Task: estimate the DFT (PBEsol) result for double perovskite Sr₂CrNbO₆ (ferromagnetically ordered).
Answer: largest spin moment on one atom 2.592 μB

Task: estimate the optB88-vdW result for La2FeAlO6 (C2/m) (+3% biaxial strain in the (001) plane).
Answer: largest spin moment on one atom 3.923 μB

Task: estimate the DFT (LDA) result for Ba₂MnGa₂O₆ (R3̄m) (under an applied pressure of 5 GPa).
Answer: largest spin moment on one atom 2.679 μB

Task: estimate the hybrid DFT (HSE06) result for NaFeH3 (P63/mmc) (spins parallel) (remark: doubtful: the result may have an error that comes from the set-up or the analysis).
Answer: largest spin moment on one atom 2.061 μB

Task: estimate the hybrid DFT (HSE06) result for CrBiSe2 (R-3m) (on the lattice of CrBiS2).
Answer: largest spin moment on one atom 2.965 μB

Q: What does AM05 give for epsilon-Fe₃N (up-up-down-down spin configuration)?
A: The largest spin moment on one atom is 1.744 μB and the energy relative to the parallel start is 79.26 meV per Fe atom.
Experiment gives Fe3N (P6322) an ordered moment of 2.2 μB (powder, for Fe, 4.2 K, time-of-flight neutron diffraction).

Task: estimate the DFT (r2SCAN) result for KCu₃V₄O₁₂ (R3̄).
Answer: largest spin moment on one atom 0.820 μB

Task: estimate the HSE06+D3(BJ) result for LiCoCl₃ (Cmc2₁).
Answer: largest spin moment on one atom 2.645 μB

Q: What does hybrid DFT (HSE06) give for La₂NiPtO₆ (P2₁/c) (ferromagnetically ordered)?
A: The largest spin moment on one atom is 1.694 μB.

Q: What does DFT (PBEsol) give for Ca₂IrZnO₆ (R3)?
A: The largest spin moment on one atom is 1.408 μB.

Task: estimate the M08-HX result for Sr2CuCrO3S (Pmmn) (spins up-up-down-down).
Answer: largest spin moment on one atom 2.871 μB

Task: estimate the DFT (r2SCAN) result for CsCrSO₆ (P312) (parallel magnetic moments).
Answer: largest spin moment on one atom 1.216 μB

Q: What does DFT (r2SCAN) give for FeSbO₄ (I4₁md) (remark: doubtful: a missing or small moment may come from starting with too little spin, or none)?
A: The largest spin moment on one atom is 2.831 μB and the median energy of the optical transitions is 1.558 eV.

Task: estimate the HSE12 result for TiPt₃Se₆Te₂ (P3m1) (remark: doubtful: the k-mesh, or the interpolation on it, may be too coarse).
Answer: largest spin moment on one atom 0.093 μB

Task: estimate the DFT (PBE) result for Zr₄Co₃As₆P₂ (P4̄m2).
Answer: largest spin moment on one atom 0.760 μB

Q: What does vdW-DF-cx give for Na₂MnSnS₄ (I4̄)?
A: The largest spin moment on one atom is 4.338 μB.